formula, symmetry, case, theory, remark, result, measured
MoWS4, R3m, (0001) plane strained biaxially by +1%, GFN1-xTB (tight binding), doubtful: it relaxed to a cell whose proportions differ from the given one's by over 8%, atomic volume 17.4 Å^3/atom, -
Eu2LiSi3, C2/m, -, PBE+U, -, atomic volume 22.6 Å^3/atom, -
AgBiO3, R-3, -, DFT (PBEsol), -, atomic volume 14.4 Å^3/atom, volume 14.81 Å³/atom (diffraction)
Fe4Zr3Sb2, P-62m, -, DFT-LDA, -, calculated electronic band gap 0.00 eV, -
Fe4STe3, Pmm2, (100) plane strained biaxially by +1%, DFT (PBEsol), doubtful, DOS within ~0.2 eV of EF 0.750 states/eV per atom; spin polarization near the Fermi level -16.51 %; highest spin magnetic moment among all atomic sites 2.005 Bohr magnetons; strain energy per atom 0.520 meV per atom; average in-plane stress (tensile positive) 0.484 GPa, -
PbGeSTe, R3m, -, PET-OMat-S (machine-learned potential), -, atomic volume 28.2 Å^3/atom, -
TiHfSrBaO6, Pmm2, -, GW (G0W0@PBE), -, calculated electronic band gap 4.32 eV, -
BAlNP, R3m, (0001) plane strained biaxially by +2%, DFT (PBEsol), -, calculated electronic band gap 0.86 eV, -